Compound & Symmetry & experiment & Functional & Mean atomic volume [Å³/atom] \\
\hline
Ti₃W₄ & Fmm2 & - & r²SCAN+rVV10 & 16.0 \\
KPF₆ & R3̄ & KPF6 (Pa-3): volume 14.32 Å³/atom (diffraction) & DFT-r2SCAN & 13.0 \\
Ti₄MoC₄ & I4/m & - & r²SCAN+SOC & 11.2 \\
K2Rb2CdP2 & R3m & - & N12-SX & 37.7 \\
TiTa₂Si₂Ge₄ & C2 & - & DFT-PBEsol & 15.2 \\
Sc₄SbTe₃ & I4/mmm & - & DFT-r2SCAN & 25.5 \\
NaNiO₂ & Pmmn & NaNiO2 (C2/m): volume 9.98 Å³/atom (diffraction) & DFT-PBEsol & 9.8 \\
Hf₄Zr₃Ti₃Rh₂ & R3̄m & - & DFT-r2SCAN & 19.5 \\